Simulation summary

AuCu3-type YSn3 in Pm-3m | MACE-MPA-0 (machine-learned potential) | longitudinal wave velocity of the polycrystalline aggregate: 3.473 km s⁻¹ | transverse elastic wave velocity in the polycrystal: 1.606 km s⁻¹ | Debye temperature from elastic constants: 181.1 K [measured: Debye temperature 210 K (calorimetric)]
orthorhombic Li₃NbS₂Se₂ in #35, +1.6% biaxial strain in the (100) plane, other dimensions held | SOGGA (remark: doubtful) | harmonic average of the effective mass of holes over crystal directions: 1.801 m0
orthorhombic Ba₂In₂O₅ in #46, -1% biaxial strain in the (001) plane | r²SCAN | distance from O to its farthest first-shell neighbor: 2.292 Å | strain perpendicular to the (001) plane: 0.852 %
La12Zn3Al in P4/mmm | GGA-PBEsol | D(E) averaged from about 0.4 eV below to about 0.4 eV above E_F: 1.222 states/eV per atom